Calculated properties

HSE06 hybrid DFT gives Mg₄ZnSiAl₄ [Pmma] (m/n superlattice, m = 2, n = 2) a V/N of 18.3 Å^3/atom.
SevenNet-0 (machine-learned potential) gives W2Co5Ir5 [Pmmm] (1 + 1 superlattice) a V/N of 13.2 Å^3/atom.
r2SCAN meta-GGA gives Sr₂FeCuO₄ [C2/m] (m/n superlattice, m = 2, n = 2) (remark: not the ground state) a V/N of 15.0 Å^3/atom.
MACE-MPA-0 (machine-learned potential) predicts that Pd₃Pt₃Cu₄ [P2/c] (m/n superlattice, m = 2, n = 2) has a V/N of 14.3 Å^3/atom.
DFT (PBEsol) gives orthorhombic MnCoGe a V/N of 12.4 Å^3/atom.
CHGNet 0.3.0 (machine-learned potential) predicts that ordered Cd₀.₅Hg₀.₅Se [P-4m2] (m/n superlattice, m = 1, n = 1) has a V/N of 30.3 Å^3/atom.
MACE-MPA-0 (machine-learned potential) gives LaCo [P63/mmc] a V/N of 22.4 Å^3/atom.
r2SCAN meta-GGA gives Ba₂ScBiN₆ [P4/mmm] (m/n superlattice, m = 1, n = 1) a V/N of 16.1 Å^3/atom.
HSE06 hybrid DFT predicts that NaCaSb [F-43m] has a V/N of 33.4 Å^3/atom.
PET-OMAD-S (machine-learned potential) gives ordered TaZrInAl₀.₅Ga₀.₅ [P4mm] (m/n superlattice, m = 1, n = 1) a V/N of 18.6 Å^3/atom.
DFT (PBEsol) predicts that ordered Mg₀.₅Zn₀.₅SnSb₂ [I-4] (m/n superlattice, m = 1, n = 1) has a V/N of 32.7 Å^3/atom.
r²SCAN+D3(BJ) gives 1T-TiS2 [P-3m1] a V/N of 19.0 Å^3/atom. As measured, it has a volume of 19.14 Å³/atom (diffraction).
r2SCAN meta-GGA predicts that YSiGe [I-4m2] (1 + 1 superlattice) has a V/N of 20.4 Å^3/atom.
PET-OMAD-S (machine-learned potential) gives Ba₂MgCu₃Sb₂P₂ [Pmm2] (m/n superlattice, m = 1, n = 1) a V/N of 21.3 Å^3/atom.
r2SCAN meta-GGA predicts that CdPbAs2 [I-42d] has a V/N of 30.0 Å^3/atom.
r²SCAN+D3(BJ)+SOC gives TaTiSi₄ [F222] (m/n superlattice, m = 1, n = 1) a V/N of 13.9 Å^3/atom.